1. copper mercury indium selenide CuHg₂InSe₄ [Cm]: HSE06 hybrid DFT calculated least direct gap 0.24 eV, calculated band gap with spin-orbit coupling 0.19 eV
2. PrSr₂SbO₆ [Fm3̄m]: HSE06 hybrid DFT (remark: 4f levels left out) calculated least direct gap 5.06 eV
3. cesium silver scandium chloride Cs₂AgScCl₆ [Fm3̄m]: HSE06 hybrid DFT calculated least direct gap 4.98 eV
4. MgCr2O4 [Fd-3m]: HSE06 hybrid DFT calculated least direct gap 4.75 eV [measured: MgCr2O4 (Fd-3m): band gap = 3.47 eV (nanostructure, UV-vis absorbance)]
5. strontium gallium oxide Sr₃Ga₄O₉ [P1̄]: HSE06 hybrid DFT calculated least direct gap 4.73 eV, density 4.67 g/cm³, energy above competing phases -15 meV/atom
6. barium indium phosphide BaIn₂P₂ [P2₁/m]: HSE06 hybrid DFT calculated least direct gap 0.92 eV, density 5.17 g/cm³, energy above competing phases -18 meV/atom
7. B2F4 [P21/c]: HSE06 hybrid DFT calculated least direct gap 6.79 eV
8. Lu2S3 [R-3c]: HSE06 hybrid DFT calculated least direct gap 3.89 eV, density 6.19 g/cm³, energy above competing phases 15 meV/atom [measured: density = 6.26 g/cm³ (rhombohedral, 298 K)]
9. wurtzite MnSe: HSE06 hybrid DFT calculated least direct gap 3.33 eV, calculated band gap with spin-orbit coupling 3.27 eV [measured: MnSe (P63mc): band gap = 3.5 eV (nanostructure, optical gap)]
10. ordered AgIn₀.₅Ga₀.₅S₂ [I4̄]: HSE06+D3 calculated least direct gap 1.93 eV, calculated band gap with spin-orbit coupling 1.92 eV, density 4.92 g/cm³, energy above competing phases 0 meV/atom
11. calcium tin oxide Ca₃Sn₂O₇ [Cmc2₁]: HSE06 hybrid DFT calculated least direct gap 4.48 eV
12. CoAs₂O₆ [P3̄1m]: HSE06 hybrid DFT calculated least direct gap 4.03 eV, calculated band gap with spin-orbit coupling 3.99 eV
13. calcium hafnium nitride CaHfN₂ [R3̄m]: HSE06 hybrid DFT calculated least direct gap 2.34 eV, calculated band gap with spin-orbit coupling 1.40 eV
14. Na3GaS3 [P21/c]: HSE06 hybrid DFT calculated least direct gap 4.04 eV, calculated band gap with spin-orbit coupling 3.98 eV
15. CdZnSeS [R3m]: HSE06 hybrid DFT calculated least direct gap 2.19 eV, calculated band gap with spin-orbit coupling 2.09 eV [measured: Cd0.5Zn0.5S0.5Se0.5 (wurtzite, P63mc): band gap = 2.45 eV (film, 300 K, optical transmission)]
16. AgCdAlTe3 [C222]: HSE06 hybrid DFT calculated least direct gap 1.59 eV, calculated band gap with spin-orbit coupling 1.36 eV, density 5.41 g/cm³, energy above competing phases 16 meV/atom
17. strontium thulium bismuth oxide Sr₂TmBiO₆ [P2₁/c]: r2SCANh (remark: 4f levels left out) calculated least direct gap 3.96 eV, calculated band gap with spin-orbit coupling 3.79 eV
18. rubidium aluminum oxide RbAlO₂ [Fd3̄m]: HSE06 hybrid DFT calculated least direct gap 5.14 eV
19. TaSbO₄ [P1̄]: HSE06 hybrid DFT calculated least direct gap 3.76 eV, calculated band gap with spin-orbit coupling 3.66 eV [measured: TaSbO4 (phase not stated): band gap = 3.7 eV (powder); TaSbO4 (Pna21): band gap = 3.7 eV (powder, diffuse reflectance)]
20. YSbSe3 [P21/m]: HSE06 hybrid DFT calculated least direct gap 1.82 eV, calculated band gap with spin-orbit coupling 1.32 eV
21. SnZnSbP [Cc]: HSEsol calculated least direct gap 0.98 eV, density 5.37 g/cm³, energy above competing phases 25 meV/atom
22. Cu2HgSiTeS3 [Cm]: r2SCANh calculated least direct gap 1.19 eV, calculated band gap with spin-orbit coupling 1.15 eV, density 5.66 g/cm³, energy above competing phases 86 meV/atom
23. Na₂MgC₂O₆ [R3̄]: HSE06 hybrid DFT calculated least direct gap 6.71 eV, density 2.73 g/cm³, energy above competing phases -10 meV/atom [measured: density = 2.729 g/cm³ (288 K)]
24. calcium cobalt iridium oxide Ca₂CoIrO₆ [P2₁/c]: HSE06 hybrid DFT calculated least direct gap 0.97 eV
25. ordered Sc₀.₅In₀.₅N [Pmc2₁]: HSE06 hybrid DFT calculated least direct gap 3.25 eV, calculated band gap with spin-orbit coupling 2.77 eV
26. Ba₃CO₃Cl₄ [Pnma]: HSE06 hybrid DFT calculated least direct gap 6.51 eV
27. bismuth oxide BiO₂ [C2/c]: HSE06 hybrid DFT calculated least direct gap 2.40 eV [measured: optical gap = 2.0 eV (at an unstated temperature)]
28. ordered Bi₂Te₂.₅S₀.₅ [Cm]: HSE06 hybrid DFT calculated least direct gap 0.86 eV
29. Ag₂VO₆P [C2/m]: HSE06 hybrid DFT calculated least direct gap 3.29 eV
30. ordered Cd₀.₈Zn₀.₂Se [I4̄]: HSE06 hybrid DFT calculated least direct gap 1.62 eV
31. barium gallium oxide Ba₄Ga₂O₇ [P2₁/c]: HSE06 hybrid DFT calculated least direct gap 5.07 eV
32. M'-YTaO4 [P2/c]: HSE06 hybrid DFT calculated least direct gap 6.15 eV, calculated band gap with spin-orbit coupling 5.74 eV, density 7.53 g/cm³, energy above competing phases -61 meV/atom [measured: optical gap = 5.1 eV (at an unstated temperature, from absorption and luminescence, on a powder); YTaO4 (C2/c): optical gap = 5.0 eV (single crystal, absorption edge from Tauc plots of polarized transmittance); YTaO4 (M' monoclinic, P2/c): density = 7.55 g/cm³ (lightly doped phosphor)]